[MACE-MPA-0 (machine-learned potential)] TiSnO₃ (Amm2) (remark: without LO-TO splitting): highest-frequency Γ mode without LO–TO splitting = 616 cm^-1 [lab value: TiSnO3 (R-3): highest zone-centre phonon 706 cm⁻¹ (powder, 300 K, Raman)]
[HISS] Cr₂SrO₅ (P2₁/m): atomic volume = 12.9 A^3/atom